DFT results

According to r2SCAN+rVV10, the (100) surface of CrRh (space group Cmmm) (5.7 Å film) has a density of states within about 0.2 eV of the Fermi level of 1.083 states/eV per atom.
According to r2SCAN meta-GGA, Ag substituting for Rh (Ag_Rh) (site 2 of 5) in FeMoRh₁₄ (space group P4/mmm) (1 in 28) (remark: doubtful) has a density of states within about 0.4 eV of the Fermi level of 1.037 states/eV per atom, a spin polarisation near the Fermi level of 1.00 %, a net spin moment of the cell of 6.902 μB and a largest spin moment on one atom of 3.427 μB.
According to r2SCAN meta-GGA, the (110) surface of HfAu5Zn4 (space group P4/mmm) (4.4 Å film) has a surface energy of 1.0 J/m2.
At the r2SCAN meta-GGA level, a neutral vacancy on the Zn sublattice (V_Zn) (8-fold site) in MgY₃Zn₄ (space group R-3m) (32-atom cell) shows a mean outward shift of the defect site's first shell of neighbours of -0.037 Å and a largest shift of a host atom of 0.206 Å.
At the DFT (PBEsol) level, HgS₂Sn (space group P-3m1) shows a lowest optical phonon at the zone centre (negative if imaginary) of 13.88 cm⁻¹.
According to MACE-MPA-0 (machine-learned potential), Cu₄S₄Zr (space group I-42m) has a lowest optical phonon at the zone centre (negative if imaginary) of 73.09 cm⁻¹.
At the DFT (PBEsol) level, a neutral Al vacancy (site 1 of 2) in Ga4Al2PAs5 (space group Pm) (24-atom cell, from the pure elements) (remark: doubtful) shows a formation energy of 3.6 eV.
At the DFT (PBEsol) level, the (11-20) face of Cu₂Ni₂Ru (space group R-3m) (7.7 Å film) shows a mean distance to the nearest neighbour of 2.426 Å, a distance between the film's outermost nuclei of 6.194 Å and a shortest distance between two atoms of 2.406 Å.
At the r2SCAN meta-GGA level, Al substituting for Ga in GaSiTe4 (space group I-4) (1 in 8) shows a density of states within about 0.4 eV of the Fermi level of 0.617 states/eV per atom.
According to PBEsol+D3(BJ), As₂SeTe₂ (space group R-3m) has an electron effective mass of 0.08 m_e.
According to rev-vdW-DF2, the (110) face of GeSiSn₂ (space group I-42d) (6.4 Å film, hydrogen-capped) has an ionization potential of 4.8 eV.
At the r2SCAN+SOC level, the (10-10) face of AsHfMo (space group P-62m) (12.2 Å film) shows a work function of 4.0 eV.
According to r2SCAN+D3(BJ), a neutral Al-on-Ga antisite (site 5 of 6) in Ga6AlBAs8 (space group Pm) (64-atom cell, from the pure elements) has a formation energy of -0.3 eV.
According to HSE12+SOC, the (100) face of barite (BaO₄S) (8.8 Å film) has an electron affinity of 0.8 eV.
According to PBEsol+DMFT, the (11-20) face of CuF₆MgNa (space group P312) (10.3 Å film) has a largest lasting moment of a d shell in the paramagnet of 1.799 μB and a largest instantaneous moment of a d shell of 1.846 μB.
At the DFT (PBEsol) level, the (10-10) face of MgNiSc (space group P-62m) (18.2 Å film) shows a density of states within about 0.2 eV of the Fermi level of 0.821 states/eV per atom.
According to TM, the (10-10) face of C₂TiW (space group P31m) (14.8 Å film) (remark: doubtful: it includes the strain energy of another functional's geometry) has a surface energy of 1.9 J/m2.
At the r2SCAN+rVV10 level, AlBaPdSi₂ (space group I-4m2) shows a density of states within about 0.2 eV of the Fermi level of 0.276 states/eV per atom.
According to HSE06+D3, a sheet of As2SSe2 (space group R-3m) (3 layers) has a calculated smallest direct gap of 1.087 eV.
At the HSE06 hybrid DFT level, a neutral C self-interstitial (Cᵢ) in CCoLa (space group P4₂/mmc) (24-atom cell) shows a density of states within about 0.4 eV of the Fermi level of 0.340 states/eV per atom.
According to DFT (PBEsol), the (010) face of CdPb₂Se₂Te (space group Immm) (9.1 Å film) has an ionization potential of 4.3 eV.
At the r2SCAN meta-GGA level, the (11-20) surface of Ba2NiGe (space group R3m) (8.5 Å film) shows a density of states within about 0.2 eV of the Fermi level of 1.008 states/eV per atom.
According to HSE06 hybrid DFT, Cd₃SSe₂ (space group Cc) has a calculated band gap of 1.7 eV.
According to r2SCAN meta-GGA, LuLi5 (space group C2/m) has a density of states within about 0.4 eV of the Fermi level of 0.607 states/eV per atom.
At the DFT (PBEsol) level, isoferroplatinum (FePt₃) shows a volume of 14 Å³/atom. In experiments on FePt3 (Pm-3m), the volume is 14.42 Å³/atom (diffraction).
At the r2SCAN+rVV10 level, Cd substituting for Zn (Cd_Zn) in Co₃Sc₄Zn (space group P4/mmm) (1 in 4) (remark: doubtful) shows a net spin moment of the cell of 3.53 μB.
At the r2SCAN meta-GGA level, P substituting for O (site 4 of 4) in YScTa2O8 (space group C2) (1 in 16) shows a lattice constant a of 6.939 Å, a lattice constant b of 11.01 Å, a lattice constant c of 5.068 Å, a mean distance from the doped site to its nearest neighbour of 2.411 Å and a change in volume per atom of 4.859 %.
At the MS-B86bl level, ClCrS (space group Pmmn) shows a calculated widest gap near the Fermi level of 1.057 eV and a calculated gap between filled and empty levels of 1.057 eV.
At the HSE06 hybrid DFT level, Cl₅FRb₂Re (space group I4mm) shows a lattice constant a of 7.164 Å and a lattice constant c of 10.03 Å.
At the DFT-LDA level, Pt substituting for Li (Pt_Li) (site 3 of 3) in Li₃O₄Ta (space group P2/c) (1 in 12) shows a net spin moment of the cell of 1 μB and a largest spin moment on one atom of 0.575 μB.
At the r2SCAN+rVV10 level, AuCo₄Cu₅Hf₆ (space group Amm2) (remark: doubtful: it includes the strain energy of another functional's geometry) shows a formation energy of -0.2 eV/atom.
At the r2SCAN meta-GGA level, the (110) surface of RhPt4Al5 (space group P4/m) (19.1 Å film) shows a mean distance to the nearest neighbour of 2.565 Å, a distance between the film's outermost nuclei of 17.88 Å and a shortest distance between two atoms of 2.487 Å.